GGA-PBE predicts that half-Heusler ZrPdSn (remark: doubtful: the cell isn't fully relaxed) has a bulk modulus K of 120 GPa.

PET-OMat-S (machine-learned potential) predicts that Sr2NbSnO6 in P4/mmm has an average volume per atom of 14 A^3/atom.

GGA-PBE gives PtPdSi in P-62m (-1.5% biaxial strain in the (0001) plane) a lattice strain perpendicular to the (0001) planes of 2.267 %.

GGA-PBEsol predicts that a sheet of TaSe2 (+2% biaxial strain in its plane) has a D(E) averaged from about 0.2 eV below to about 0.2 eV above EF of 0.803 states/eV per atom, an energy relative to the unstrained structure of 10.48 meV per atom and an avg. in-plane σ2D (tension > 0) of 2.586 N/m.

rigid-ion Morse (force field) gives akimotoite (MgSiO3) in R-3 (+2% uniaxial strain along [0001]) an energy relative to the unstrained structure of 3.707 meV per atom and a longitudinal stress in uniaxial tension (+) or compression (−) of 6.383 GPa.

GGA-PBEsol gives an atomically thin sheet of PbSe (in-plane uniaxial ε = -1%, ⊥ shortest lattice translation) an electron affinity of 3.3 eV.

EAM (force field) predicts that ordered W0.5Mo0.5Al5 in P312, no. 149 has a Hill-averaged shear modulus GH of 20.62 GPa, a VRH Young's modulus of 56.27 GPa, an elastic modulus C11 of 106.8 GPa, an elastic modulus C12 of 60.80 GPa, an elastic modulus C13 of 45.21 GPa and an elastic modulus C33 of 106.8 GPa.

rSCAN predicts that Ag6ZnIn in P4/mmm, no. 123 (remark: doubtful: the k-mesh, or the interpolation on it, may be too coarse) has a D(E) averaged from about 0.2 eV below to about 0.2 eV above EF of 0.284 states/eV per atom.

LDA (VWN) gives B2 NiAl in Pm-3m a D(E) averaged from about 0.2 eV below to about 0.2 eV above EF of 0.407 states/eV per atom and a Fermi velocity averaged over the Fermi surface of 7.482 10⁵ m/s.

Stillinger-Weber (force field) predicts that wurtzite CdTe has an average volume per atom of 34 A^3/atom. In the lab, CdTe (F-43m) shows a volume of 34.01 Å³/atom (diffraction).

GGA-PBEsol predicts that AuNiSe2 in Amm2, no. 38 (at p = 4.5 GPa) has a maximum distance from Se to its first-shell neighbors of 2.516 angstrom and a ΔV/V0 of -6.009 %.

PW91 predicts that AgNaO in P4/mmm (at 2.5 GPa) has a calculated bandgap energy of 0.0 eV.